Computed values

| compound | space group | theory | remark | volume [Å³/atom] | measured |
|---|---|---|---|---|---|
| NiPt₂Ir₂ | C2/m | DFT-PBEsol | - | 14 | - |
| ScHfZrTi5 | Amm2 | MACE-MPA-0 (machine-learned potential) | - | 19 | - |
| Sn2Ge4TeS5 | Pm | DFT-PBEsol | - | 23 | - |
| NbSn2PtTe2Se6 | P-1 | rev-vdW-DF2 | - | 26 | - |
| AlGaSe₃ | R3c | DFT-PBEsol | - | 21 | - |
| CuZrSi | Pnma | MACE-MPA-0 (machine-learned potential) | - | 16 | - |
| FeNb₂ | I4/mcm | DFT-r2SCAN | - | 16 | - |
| B1 YSb | - | DFT-PBEsol | - | 29 | volume 29.28 Å³/atom (diffraction) |
| Na₂BeSiSe₄ | I-4 | DFT-PBEsol | - | 23 | - |
| NbTi₂Si₂ | P4/mbm | PET-MAD-S 1.6 (machine-learned potential) | - | 15 | - |
| Cu4ZnAl | C2/m | MACE-MPA-0 (machine-learned potential) | - | 13 | - |
| MnCu2Ga3 | P4/mmm | DFT-r2SCAN | doubtful | 14 | - |
| AgNO₃ | P2₁2₁2 | DFT (LDA) | doubtful: it relaxed to a cell whose proportions differ from the given one's by over 8% | 12 | AgNO3 (Pbca): volume 12.97 Å³/atom (diffraction) |
| CdAuIn | F-43m | DFT-PBEsol | - | 23 | - |
| AlMgB₄ | P6/mmm | PET-OMat-S (machine-learned potential) | - | 9 | - |
| NbRb₃S₂Te₂ | Fmm2 | r2SCAN+rVV10 | - | 38 | - |